Simulation summary

At the r2SCAN+rVV10 level, K6Na2LiSb3Se6S6 (space group Fmm2, orthorhombic) shows a volume of 27.1 Å^3/atom. According to HSE06 hybrid DFT, HgCd3InTe5I (space group R3c, rhombohedral) has a volume of 36.7 Å^3/atom. At the r2SCAN meta-GGA level, ScCo4In (space group F-43m, cubic) shows a volume of 13.9 Å^3/atom. At the r2SCAN+U+rVV10 level, NaTi2BrCl8 (space group P21/m) shows a volume of 25.2 Å^3/atom. According to r2SCAN meta-GGA, BaGe2As2 (space group P42mc, tetragonal) has a volume of 26.9 Å^3/atom. Experimentally, BaGe2As2 (P42mc) has a volume of 26.26 Å³/atom (diffraction). At the HSE06 hybrid DFT level, Y4Si3 (space group I-43d, cubic) shows a volume of 24.2 Å^3/atom. At the r2SCAN meta-GGA level, CoNi2Si6 (space group P-3m1, trigonal) shows a volume of 12.7 Å^3/atom. At the rev-vdW-DF2 level, Rb4Sr3Bi(CO3)4SF3 (space group Pmm2, orthorhombic) shows a volume of 17.4 Å^3/atom. According to r2SCAN meta-GGA, gallium β-alumina (GaAl11O17) has a volume of 10.6 Å^3/atom. According to r2SCAN+rVV10, ScSbTe3 (space group C2/c) has a volume of 33.0 Å^3/atom. According to r2SCAN+rVV10, YAl3(BO3)3(OH)3 (space group R3, rhombohedral) has a volume of 8.2 Å^3/atom. According to r2SCAN meta-GGA, TlGaF6 (space group R-3, rhombohedral) has a volume of 13.3 Å^3/atom. At the HSEsol level, BaHfP2 (space group I-42d) shows a volume of 29.0 Å^3/atom. At the r2SCAN+rVV10 level, Sc3Se4 (space group Cmmm, orthorhombic) shows a volume of 22.4 Å^3/atom. According to r2SCAN+D4, GeSe2 (space group Ibam, orthorhombic) has a volume of 29.6 Å^3/atom. According to r2SCAN+U, NaCuO2 (space group Pmmn, orthorhombic) has a volume of 11.0 Å^3/atom. Experimentally, NaCuO2 (C2/m) has a volume of 11.44 Å³/atom (diffraction).